DFT results

Within SevenNet-l3i5 (machine-learned potential), WTi₃S₄Se₄ (R3m) is found to have a bulk modulus of 40 GPa.
In2Se (Fmm2) (at 3 GPa) was studied in DFT (PBEsol), where its longest distance from In to its first shell of neighbours equals 3.054 Å and its change in volume equals -10.79 %.
SnAu₂H₈ (P-1) (-1.6% uniaxial deformation along [100]) was studied in DFT-LDA, where its calculated band gap equals 0.0 eV.
In the lab, unstrained S (Fddd) shows a band gap of 2.5 eV. Within GW (G0W0 from PBEsol), elemental sulfur (S) (P2₁/c) (-1% biaxial strain parallel to (010)) is found to have a calculated band gap of 3.5 eV.
Within MACE-MPA-0 (machine-learned potential), ordered PbZnS₀.₅Te₁.₅ (C2/m) (remark: without LO-TO splitting) is found to have a highest zone-center phonon of 198 cm-1.
When CuReO4 (I41cd) is measured, the bulk modulus is 26 GPa (295 K, synchrotron X-ray diffraction in a diamond anvil cell with helium). CuReO4 (I41cd) was studied in r2SCAN meta-GGA, where its bulk modulus equals 45 GPa.
V₃CP (Cmcm) (-0.5% biaxial strain parallel to (001)) was studied in EV93, where its calculated band gap equals 0.0 eV.
Sr3Zn2Sn2 (Immm) (+3% biaxial strain in the (001) plane, other dimensions held) was studied in r2SCAN meta-GGA, where its density of states within about 0.2 eV of the Fermi level equals 0.368 states/eV per atom, its energy relative to the unstrained cell equals 14.52 meV/atom and its mean in-plane stress, positive in tension equals 2.491 GPa.
Within DFT (PBEsol), CaAuSb (P63mc) (+2.4% biaxial strain in the (10-10) plane) is found to have a calculated band gap of 0.0 eV.
PdAuIn4 (P4/mmm) was studied in HSE06 hybrid DFT, where its density of states within about 0.2 eV of the Fermi level equals 0.291 states/eV per atom.
Mg₄NiRhPd₂Sb₄ (I222) was studied in DFT (PBEsol), where its density of states within about 0.4 eV of the Fermi level equals 0.506 states/eV per atom.
ordered BiSbS₀.₅Te₂.₅ (R3m) (+1% uniaxial deformation along [11-20]) was studied in HSE06+D3, where its calculated smallest direct gap equals 0.739 eV, its energy relative to the unstrained cell equals 0.290 meV/atom and its uniaxial stress, positive in tension equals 0.572 GPa.
Within r2SCAN meta-GGA, MgMnO2 (P21/m) (+2.25% shear strain between [100] and [010]) (remark: doubtful: two programs disagree under PBEsol) is found to have a hole mass (harmonic mean over directions) of 7.165 m_e.
CuGaSnSe4 (I-4) (+2% biaxial strain in the (001) plane, other dimensions held) was studied in r2SCAN meta-GGA, where its energy relative to the unstrained cell equals 4.744 meV/atom and its mean in-plane stress, positive in tension equals 1.512 GPa.
Within DFT (PBEsol), La₂NiPtO₆ (P2₁/c) (AFM, alternating (001) planes) is found to have a largest spin moment on one atom of 1.402 μB and an energy relative to the ferromagnetic start of 6.39 meV per Ni atom.
Within SevenNet-l3i5 (machine-learned potential), HfPdCu (I4mm) (remark: without LO-TO splitting) is found to have a highest zone-center phonon of 204 cm-1.